formula	space group	system	method	remark	result	experimental value
Y2LaScSi4O14	C2	-	RPBE	-	calculated electronic band gap 4.88 eV	-
Mg2TiGeO6	R3	-	DFT-PBEsol	-	static dielectric constant ε0 17.4	-
PbBrI	R3m	freestanding sheet, 2 layers	DFT (LDA)	-	calculated electronic band gap 2.36 eV	-
hexagonal Ag2O	P-3m1	Hg-on-Ag substitution, 1 in 18	DFT (LDA)	doubtful: it includes the strain energy of another functional's geometry	ΔE_sub -0.93 eV	-
alpha-W(111)	-	21.1 Å film	r2SCAN+SOC	-	work function Φ 4.27 eV	work function 4.49 eV (bcc, (111) face, mean of 11 values, field emission)
Sc3AlGaN5	Imm2	-	DFT-PBE	-	average volume per atom 10.6 Å³ per atom	-
cubic perovskite BaTiO3	-	-	PET-OMAD-S+D3(BJ) (machine-learned potential)	-	average volume per atom 12.3 Å³ per atom	volume 13.14 Å³/atom (298 K, diffraction)
Nb2CIn MAX phase	P63/mmc	-	DFT-PBEsol	-	near-Fermi-level density of states (DOS, window half-width ≈ 0.4 eV) 0.436 states/eV per atom	-
In3Ga2AlP6	C2	(100) surface, 18.0 Å film	HSE06@PBE	-	conduction band minimum below the vacuum level 3.89 eV	-
CaAu2Cd(110)	Fm-3m	9.7 Å film	r2SCAN+D4	doubtful: it includes the strain energy of another functional's geometry	surface energy σ 0.81 J m-2	-
ordered Zr0.2Ti0.8N(001)	Immm	7.6 Å film	DFT-r2SCAN	-	near-Fermi-level density of states (DOS, window half-width ≈ 0.2 eV) 0.517 states/eV per atom	-
BaSr3S4	Pm-3m	-	PET-MAD-S 1.6 (machine-learned potential)	-	VRH shear modulus G 33.02 GPa; E_Hill 81.34 GPa; highest phonon frequency at q = 0 for the cell used in the calculation 229.5 cm⁻¹; mixing enthalpy with respect to Fm-3m SrS and Fm-3m BaS 29.54 meV/atom; ν_VRH 0.232; polycrystalline longitudinal sound velocity 5.013 km s⁻¹	-
hexagonal InGaO3(10-10)	-	8.6 Å film	DFT (LDA)	-	surface energy σ 1.20 J m-2	-
ferroelectric LiNbO3(11-20)	-	5.2 Å film	HSE06@PBE	-	conduction band minimum below the vacuum level 2.07 eV	LiNbO3 (R3c): electron affinity 1.5 eV
AgPd3	Pm-3m	-	WC+SOC	-	near-Fermi-level density of states (DOS, window half-width ≈ 0.4 eV) 0.962 states/eV per atom	-
CoSi2	P4/mmm	(110) surface, 5.7 Å film	DFT-PBEsol	-	near-Fermi-level density of states (DOS, window half-width ≈ 0.2 eV) 0.358 states/eV per atom; max. atomic spin moment ms 0.000 μ_B	-
BiSbTe3	Cm	freestanding sheet, 1 layer	SevenNet-0+D3(BJ) (machine-learned potential)	-	cleavage energy Ecl 0.43 J m-2	-
orthorhombic CuSe2(010)	-	12.2 Å film	DFT-PBE	doubtful: it includes the strain energy of another functional's geometry	surface energy σ 0.07 J m-2	-
ordered PdSe0.75S1.25	R3	-	WC	doubtful: it includes the strain energy of another functional's geometry	mixing enthalpy with respect to Pa-3 PdSe2 and Pa-3 PdS2 17.26 meV/atom	-
Li2MnCoAs2(001)	P-4m2	6.2 Å film	DFT-PBEsol	doubtful	near-Fermi-level density of states (DOS, window half-width ≈ 0.2 eV) 0.555 states/eV per atom; spin polarization P close to the Fermi level -18.29 %; max. atomic spin moment ms 2.353 μ_B	-
GaAl2NP2	I-4m2	-	DFT-PBE	-	average volume per atom 16.7 Å³ per atom	-
ZnSiN2	R-3m	neutral N vacancy defect, 28-atom cell, from the pure elements	DFT-PBEsol	-	defect formation enthalpy ΔHf 3.83 eV	-
WMoS4	Pmma	sheet, 1 layer	PBE+D3(BJ)	-	calculated electronic band gap 1.79 eV	WMoS4 (alloy, P63/mmc): optical gap 1.87 eV (1 layer, reflectance contrast at room temperature)
GaAlN2	P3m1	(11-20) surface, 6.3 Å film	DFT-PBEsol	-	mean nearest-neighbour (NN) spacing 1.844 angstrom; slab thickness between the outermost nuclei 4.827 angstrom; shortest interatomic distance 1.797 angstrom	-
Ge2Sb4SeTe7	Cm	sheet, 1 layer	DFT (LDA)	-	cleavage energy Ecl 0.35 J m-2	-
HfZrC2	R-3m	neutral C vacancy, 28-atom cell	DFT-PBEsol	-	near-Fermi-level density of states (DOS, window half-width ≈ 0.4 eV) 0.194 states/eV per atom	-
wurtzite ZnSe(11-20)	P63mc	8.0 Å film	DFT-PBEsol	-	surface energy σ 0.36 J m-2	ZnSe (F-43m): surface energy 0.6 J/m² ((110) face, fracture energy, fracture experiments)
HAlSO	-	sheet	DFT-PBEsol	-	thickness between the outermost atoms 6.009 angstrom; cell length a 3.267 angstrom; lattice constant b 3.598 angstrom; nearest-neighbor distance averaged over O atoms 1.850 angstrom; nearest-neighbor distance averaged over S atoms 1.367 angstrom	-
MgZn3O4	P3m1	(11-20) surface, 8.1 Å film	MACE-MPA-0 (machine-learned potential)	-	surface energy σ 1.04 J m-2	-
WMoS2Se2	Cm	-	TPSS	doubtful	electron effective mass 0.58 m_e	-
HfTa3WC5	Imm2	-	DFT-PBE	-	calculated electronic band gap 0.00 eV	-
SnPtS4	P2/m	-	DFT (LDA)	-	average volume per atom 19.1 Å³ per atom	-